DFT results

[HSE06@PBE] diantimony triselenide (Sb2Se3) (Pnma, orthorhombic), -1.5% equibiaxial strain in (100): calculated Eg^dir = 1.198 eV; vs experimental value: unstrained Sb2Se3 (orthorhombic, Pnma): smallest direct gap 1.17 eV (298 K)
[HSE06 hybrid DFT] cristobalite-type germanium(IV) oxide (P4_12_12, tetragonal), -1.6% equibiaxial strain in (001): calculated Eg^dir = 4.972 eV; vs experimental value: unstrained GeO2 (rutile, P42/mnm): band gap 4.68 eV
[PBE0@PBE] WMo3SeTe7 (P3m1), +0.75% biaxial strain in the (0001) plane: calculated Eg^dir = 1.833 eV
[PBE0] Al4P2BiSb (Pmm2, orthorhombic), uniaxially strained by -2.4% along [010]: calculated Eg^dir = 1.509 eV
[HSE06@PBE] ordered In0.5Ga0.5S0.5Se0.5 (P-6m2, hexagonal), uniaxially strained by -3% along [0001], zero transverse strain: calculated Eg^dir = 1.178 eV
[DFT-LDA] nitratine (nitrate of soda) (R-3c, rhombohedral), under 6 GPa pressure: calculated Eg^dir = 3.401 eV
[HSE06@PBE] Nb2Al2Pb3BaO12 (I4mm, tetragonal): calculated Eg^dir = 2.746 eV
[SCAN] M-type yttrium orthotantalate: calculated Eg^dir = 4.603 eV; vs experimental value: band gap 5.0 eV (transmittance)
[rSCAN] disodium carbonate (Na2CO3) (C2/m, monoclinic), +2.4% equibiaxial strain in (001): calculated Eg^dir = 4.462 eV
[GW (G0W0 from PBEsol)] zincblende hafnium(IV) carbide: calculated Eg^dir = 0.652 eV
[WC] octalithium plumbate (Li8PbO6) (R-3, rhombohedral), under 2.5 GPa pressure: calculated Eg^dir = 2.829 eV
[HSE06+D3(BJ)] PbSnI6, sheet, +2.4% biaxial strain in its plane: calculated Eg^dir = 1.857 eV
[HSE06 hybrid DFT] Ru4Ge3Pb (R3, rhombohedral) (remark: doubtful: the step to a band edge, which was taken from another method's bands, may not hold here): calculated Eg^dir = 0.455 eV
[GW (G0W0 from PBE)] zincblende gallium monophosphide: calculated Eg^dir = 2.687 eV; vs experimental value: smallest direct gap 2.78 eV (298 K, at zone centre)
[HSE06 hybrid DFT] tetragonal PbTiO3 (P4mm), +2% biaxial strain in the (110) plane, other dimensions held: calculated Eg^dir = 3.943 eV
[DFT-LDA] PbCdSe2 (R-3m), +1.5% biaxial strain in the (0001) plane: calculated Eg^dir = 0.378 eV